compound & symmetry & functional & result & lab value \\
\hline
Ag2HgGeSe4 & I-4 & the study of doping limits (r2SCAN+rVV10, against HSE06's band edges) & p-type doping limit above the valence-band top 0.27 eV; n-type doping limit below the conduction-band bottom -0.074 eV & - \\
sulvanite copper niobium selenide & - & HSE06 hybrid DFT & calculated band gap 2.17 eV & band gap = 2.14 eV (powder, optical absorption) \\